DFT results

Y₂AsTe [R3̄m, rhombohedral] by DFT-r2SCAN => rigidity modulus 46 GPa, E 114 GPa
SrZn₂P₂ [P3̄m1, trigonal] by DFT-HSE06 => calculated E_g^dir 1.74 eV, calculated E_g^SOC 1.48 eV, calculated density 4.49 g/cc, decomposition energy (negative if stable) -103 meV/atom [measured: smallest direct gap = 1.89 eV (powder, diffuse reflectance), optical gap = 1.7 eV (an indirect gap, at an unstated temperature, from a diffuse-reflectance Tauc plot, on a powder)]
Na₂PtS₃ [C2/m, monoclinic] by r²SCAN+rVV10 => calculated density 4.95 g/cc, decomposition energy (negative if stable) -13 meV/atom, cohesion energy 3.82 eV atom⁻¹
Ag₂MgSiTe₄ [I4̄, tetragonal] by r²SCAN+rVV10 => net magnetic moment μ 0.00 Bohr magnetons per atom
Ti₃B₃N [Cmcm, orthorhombic] by r²SCAN+rVV10 => frequency of the highest optical mode at q = 0 neglecting LO–TO splitting 885 cm⁻¹
infinite-layer SrFeO₂ by r²SCAN+U => rigidity modulus 68 GPa, E 170 GPa
Mg₄Te₃S [Pmm2, orthorhombic] by DFT-HSE06 => volume 30.6 Å3/atom
NaCl-type thorium monoselenide by DFT-r2SCAN => calculated density 9.84 g/cc, decomposition energy (negative if stable) 8 meV/atom, cohesion energy 5.94 eV atom⁻¹, DOS at the Fermi level 0.72 per eV per atom [measured: density = 10.16 g/cm³ (NaCl type, X-ray density, X-ray diffraction)]
Ga3AlN4 [Pm] by Boltzmann equation in r²SCAN => Wigner coherence term as a fraction of the total lattice thermal conductivity at room temperature (r2SCAN, Boltzmann transport) 0.00 %, max-to-min anisotropy ratio of the phonon thermal conductivity at room temperature from r²SCAN BTE calculations 1.30, minimum over directions of the lattice thermal conductivity κ_l at room temperature from r2SCAN Boltzmann transport 126.41 W/mK, average frequency-normalised phonon linewidth at room temperature (Boltzmann transport, r2SCAN) 0.30 %, r²SCAN-calculated mean κ_ph at room temperature 141.22 W/mK
B2 PtAl [Pm3̄m, cubic] by DFT-r2SCAN => calculated density 12.79 g/cc, decomposition energy (negative if stable) 126 meV/atom, cohesion energy 5.62 eV atom⁻¹, DOS at the Fermi level 0.31 per eV per atom [measured: PtAl (P213): density = 12.8 g/cm³ (X-ray)]
MnIrO₄ [Cmmm, orthorhombic], temperature: 300 by DFT-r2SCAN => r2SCAN BTE 4ph share of heat-carrying phonon scattering at room temperature 3.1 %, Λ_50 at room temperature (phonon BTE, r2SCAN) 65.8 nm
ikunolite (Bi4S3) [R-3m] by r²SCAN+D4 => calculated density 7.66 g/cc, decomposition energy (negative if stable) 41 meV/atom, DOS at the Fermi level 0.12 per eV per atom [measured: density = 7.97 g/cm³ (ikunolite)]
NbAs₂ (niobium diarsenide) [C2/m, monoclinic], (201̄) surface by DFT-r2SCAN => WF 4.99 eV
Ge₂AsTe₆ [C2/c, monoclinic] by r²SCAN+rVV10 => incompressibility 36 GPa
Ti₈CN₃ [C2/m, monoclinic] by DFT-r2SCAN => E_form -1.25 eV atom⁻¹
Ti₂Mn₃Ge [P6₃/mmc, hexagonal] by DFT-r2SCAN => flat-surface absorptance averaged over the solar spectrum 42 %, T_vis (daylight, 10 nm thick film) 21 %, negative of the ratio of the real to the imaginary part of the permittivity at 633 nm 0.01, optical reflectance for 633 nm light 57 %, mean interband contribution to Im ε between 800 and 2500 nm 43.0, volume-normalized absorption cross-section of a small spherical particle in water, averaged over λ = 700–1350 nm 4.0 μm² per μm³
BaTi4O9 [Pmmn] by DFT-r2SCAN => optical dielectric constant calculated with r2SCAN 5.21
InSiS₃ [P3̄1m, trigonal] by DFT-r2SCAN => optical dielectric constant calculated with r2SCAN 6.25
CaB₂O₄ (calcium metaborate) [Pbcn, orthorhombic] by DFT-r2SCAN => calculated VBM–CBM gap 5.98 eV
K6Ti2O7 [P21/c], (100) surface by DFT-r2SCAN => surface energy γ 0.39 J/m^2
KSb₃O₄Cl₂ [Amm2, orthorhombic] by DFT-HSE06 => calculated VBM–CBM gap 2.99 eV
CuBe₂AlTe₄ [I4̄2m, tetragonal] by strained cells' stresses (r²SCAN+rVV10) => longitudinal elastic stiffness given to AMSET 105 GPa
MnZr₂Se₄ [C2/m, monoclinic] by DFT-r2SCAN => TD-DFT optical penetration depth δ_p at λ = 30.4 nm 18.2 nm, TD-DFT optical penetration depth δ_p at λ = 58.4 nm 19.8 nm, R(30.4 nm) from TDDFT 0.91 %, R(58.4 nm) from TDDFT 8.6 %
Ba₂Ti₅O₉ [P4/mmm, tetragonal] by r²SCAN+rVV10, from the Fermi surface => mean free-carrier plasma frequency ω_pl 1.35 eV